* In3PAs2 [Imm2], (100) surface, 4.3 Å film: DFT-HSE06 computed band gap 2.27 eV [measured: bulk In3PAs2 (alloy, F-43m): band gap 0.7 eV (0 K, transmission edge and photoluminescence)]
* eta-AuSn4 [Ccce], (001) surface, 6.5 Å film: optB88-vdW computed band gap 0.00 eV
* ScAlN2 (scandium aluminum nitride) [P4/mmm], (110) surface, 4.3 Å film: DFT-PBEsol computed band gap 1.06 eV
* ScCu2InO4 (scandium copper indium oxide) [C2/m]: HSEsol computed band gap 2.50 eV
* In3GaP4 (indium gallium phosphide) [Cm], (010) surface, 8.1 Å film: HSE06@PBE computed band gap 2.25 eV [measured: In0.75Ga0.25P (P63mc): band gap 1.6 eV (nanostructure, 10 K, photoluminescence assigned to band-to-band emission)]
* MgCdSSe [P3m1]: HSEsol computed band gap 2.33 eV
* Mo2AsP3 [Cm]: revPBE computed band gap 0.00 eV
* SnGe2O6 [C2]: PBE0@PBE computed band gap 5.01 eV